Crystal; Space group; System; measured; Functional; Remark; Result
CaPt3Al2; P6/mmm; (11-21) surface; -; DFT (r2SCAN); -; work function 4.3 eV
bcc elemental tantalum; -; -; bulk modulus = 197.8 GPa (polycrystal, ultrasonic interferometry with X-ray diffraction to 12 GPa); DFT (r2SCAN); -; bulk modulus 204 GPa
AlSiTe; R-3m; -; -; DD-r2SCANH with spin-orbit coupling; -; excess of the least direct gap over the band gap by DD-r2SCANH 0.31 eV
Cu2AlBS4; I-4; -; -; DFT (r2SCAN); -; bulk modulus 103 GPa
BIr6Mg2(331); Fm-3m, No. 225; -; -; DFT (r2SCAN); -; work function 4.7 eV
GeO4Ti; P2/c, No. 13; -; -; AFQMC on cohesion (with the RPA's size correction); -; "cohesive energy by AFQMC 5.80 eV per atom; share of the cohesive energy that comes from correlation 43 %"
GeTaY; P4/nmm, No. 129; -; -; DFT (r2SCAN); -; volume 21 Å³/atom
holmium orthoaluminate; Pnma, No. 62; -; -; derived from DFT (r2SCAN); 4f levels left out; band gap of the r2SCAN run from which G0W0 starts 6.55 eV
Mg3Rh5B2; P4/mbm; -; -; DFT (r2SCAN); -; calculated band gap 0.0 eV
ilmenite sodium metaantimonate; R-3, No. 148; -; -; DFT (r2SCAN); -; "shear modulus 42 GPa; Young's modulus 108 GPa"
MoRu2; C2/m, No. 12; -; -; DFT (r2SCAN); -; bulk modulus 306 GPa
YPtSb; F-43m; (110) surface; -; DFT (r2SCAN); -; surface energy 1.2 J/m2